Experiment gives CdFe2O4 (Fd-3m) a formation enthalpy of -1069.8 kJ/mol, or -1.584 eV/atom.
Task: estimate the PBE result for cadmium ferrite (CdFe2O4).
Answer: enthalpy of formation -1.14 eV per atom

Task: estimate the r2SCAN+rVV10 result for Ga4B9N9Se4 (space group P3m1, #156).
Answer: V/N 14.0 Å^3/atom

Q: What does r2SCAN+U give for Ni4LiO4F (space group P4/nmm, #129) (element: Li)?
A: The average binding energy of the Li atoms is 6.08 eV per atom, the average open-circuit voltage (OCV) for full lithium removal is 6.08 V, the Li-induced volumetric strain with respect to the empty framework is 3.2 %, the energy above the convex hull of competing phases for the host emptied of all lithium is 240 meV per atom and the mean Li extraction potential from full to zero Li content is 6.08 V.

Q: What does r2SCAN give for SnPtF6 (space group R-3, #148)?
A: The V/N is 14.3 Å^3/atom.

Q: What does r2SCAN give for FeSc2Si2 (space group C2/m, #12)?
A: The V/N is 16.4 Å^3/atom.

Task: estimate the r2SCAN result for Al3SbSe4 (space group P2_1/m, #11).
Answer: r2SCAN electronic dielectric constant 5.88

Q: What does an optimally tuned hybrid (PBE-based, with a spin-orbit correction) give for K4Ca2As2Te (space group I4/mmm)?
A: The computed direct–fundamental bandgap difference (optimally tuned hybrid functional) is 0.16 eV.

In experiments on MnNiF6 (R-3), the saturation moment per atom is 0.569 μB (LiSbF6 type, 4.2 K, magnetization vs 1/H).
Task: estimate the HSE06 result for MnNiF6 (space group R-3, #148).
Answer: net magnetic moment μ 0.62 μB/atom

Task: estimate the vdW-DF2 result for OH2BrCl3 (space group Cm).
Answer: V/N 22.5 Å^3/atom

Task: estimate the r2SCAN+rVV10 result for NiMnSe2 (space group Pmc21).
Answer: theoretical density 5.15 g/cm^3, signed distance to the hull of all other phases (positive above) 111 meV per atom, cohesion energy 3.97 eV per atom and electronic density of states at the Fermi level N(E_F) 0.25 per eV per atom

Task: estimate the r2SCAN+rVV10 result for thallium triborate (space group P2_12_12_1, #19).
Answer: modulus of rigidity (G) 18 GPa and Young's modulus 47 GPa

Experiment gives IrSi3As3 (Cm) a band gap of 1.2 eV (powder, diffuse reflectance).
Task: estimate the HSE06 result for IrSi3As3 (space group R3c, #161).
Answer: computed VBM–CBM gap 0.84 eV